Simulation summary

r2SCAN+rVV10 run on tetragonal FeSe (iron selenide) in #129 (remark: doubtful) finished: calculated energy gap = 0.0 eV
PBEsol run on rhombohedral Al1 C3 Hf5 Si1 in #160, -1% (0001) biaxial strain finished: calculated energy gap = 0.0 eV
r2SCAN run on Zr3GeO8 in Amm2 (remark: doubtful) finished: hole effective mass (harmonic mean over directions) = 1.779 m_e
SevenNet-0 (machine-learned potential) run on monoclinic HfO2 in P21/c finished: average volume per atom = 12 Å³ per atom; vs experiment: volume 11.53 Å³/atom (diffraction)
LDA (VWN) run on cubic Laves phase NbCo2 finished: electronic DOS in a window of about ±0.2 eV centered on the Fermi energy = 1.664 states/eV per atom, maximum local spin moment = 0.000 Bohr magnetons
PBE run on rhombohedral Al2O3 (alumina) in #148, -3% (0001) biaxial strain (remark: doubtful) finished: hole effective mass (harmonic mean over directions) = 1.296 m_e
PBEsol run on rock-salt strontium selenide, uniaxial strain ε = +1.2% along [001] (remark: doubtful) finished: me* = 0.38 m_e
PBEsol run on orthorhombic Ag1 Au1 Te1 in #63 (remark: without LO-TO splitting) finished: top zone-centre optical mode = 191 1/cm
r2SCAN run on TiTaAl6 in P4/mmm finished: average volume per atom = 16 Å³ per atom
PBEsol run on tetragonal Al2 La1 Lu1 O6 in #123 (remark: doubtful: it includes the strain energy of another functional's geometry) finished: formation energy from the elements = -3.4 eV atom⁻¹
PBE run on tetragonal O9 Pb3 Sn1 Ti2 in #99, -1.5% (001) biaxial strain finished: calculated energy gap = 1.6 eV
PBE run on orthorhombic O5 Ti1 W1 in #31, +1.5% shear deformation between [010] and [100] finished: energy relative to the unstrained structure = 0.515 meV/atom, τ = 0.813 GPa
PBE run on monoclinic Al1 In1 Sb6 Sc4 in #8 finished: hole effective mass (harmonic mean over directions) = 0.801 m_e
PET-MAD-S 1.6 (machine-learned potential) run on tetragonal C2 Ta1 Zr1 in #123, +0.8% (001) biaxial strain finished: energy relative to the unstrained structure = 2.811 meV/atom, mean biaxial stress (tension positive) = 4.596 GPa
r2SCAN run on InSc3N4 in Pmm2, +3% biaxial strain in the (001) plane, other dimensions held finished: calculated energy gap = 1.6 eV
PBE run on cubic Fe4 La1 Sc1 in #216, uniaxial strain ε = +3% along [001] finished: magnetic moment per atom = 1.1 Bohr magnetons per atom
PBEsol run on L10 CoPt in P4/mmm finished: incompressibility = 253 GPa
PBE run on orthorhombic LaGaO3 (lanthanum gallate) in #74, uniaxial strain ε = -1.5% along [001] finished: me* = 0.41 m_e
r2SCAN+D3(BJ) run on Ga3PAs2 in P3m1, P3m1 order with 17% unlike pairs (remark: doubtful: it includes the strain energy of another functional's geometry) finished: relative energy E_rel (reference: P63mc ordering) = -0.051 meV/atom
PBE run on orthorhombic Hf1 N4 Nb1 Ta2 in #65 finished: electronic DOS in a window of about ±0.2 eV centered on the Fermi energy = 0.385 states/eV per atom
PBEsol run on monoclinic O6 Pb2 Sn1 in #12 finished: density ρ = 9.039 g/cm^3, average nearest-neighbor distance ⟨dNN⟩ = 2.099 Å, unit cell dimension a = 12.48 Å, lattice constant b = 3.435 Å, c-axis lattice parameter = 5.620 Å, lattice parameter β (conventional cell) = 106.5 degrees
Stillinger-Weber (force field) run on HgZnS2 in R3m finished: average volume per atom = 22 Å³ per atom
GW (G0W0 from PBEsol) run on CsCl-type rubidium chloride, +2.4% (110) biaxial strain, out-of-plane dimension fixed finished: calculated energy gap = 7.4 eV; vs experiment: unstrained RbCl (NaCl structure, Fm-3m): band gap 8.5 eV
PBE run on monoclinic Au3 Cu1 Sn4 in #10 finished: electronic DOS in a window of about ±0.2 eV centered on the Fermi energy = 0.353 states/eV per atom
PBEsol run on S1 Se1 W1, two-dimensional structure, under an in-plane biaxial strain of -2% (remark: doubtful) finished: IP = 5.0 eV
PET-OMAD-S (machine-learned potential) run on orthorhombic Au1 Cd2 Cu1 Pb2 in #22, uniaxial strain ε = -1.5% along [001] finished: average volume per atom = 22 Å³ per atom
PET-OMat-S (machine-learned potential) run on tetragonal Al3 As1 Sb2 in #115 finished: average volume per atom = 28 Å³ per atom
vdW-DF-cx run on monoclinic Ge5 Sn3 in #6, at 1 GPa finished: average volume per atom = 28 Å³ per atom
PBEsol run on ScCu2AlO4 in C2/m, +4.5% shear strain between [010] and [100] finished: energy relative to the unstrained structure = 1.893 meV/atom, τ = 1.199 GPa
PBE run on In3PSb2 in I4/mmm, +1.6% uniaxial strain along [100] finished: average volume per atom = 27 Å³ per atom
PBE run on tetragonal Ge1 Si7 in #121, -0.5% (001) biaxial strain finished: average volume per atom = 21 Å³ per atom
PET-OMat-S+D3(BJ) (machine-learned potential) run on MnSO4 in Cmcm, +1.5% biaxial strain in the (100) plane finished: energy relative to the unstrained structure = 1.559 meV/atom, mean biaxial stress (tension positive) = 1.362 GPa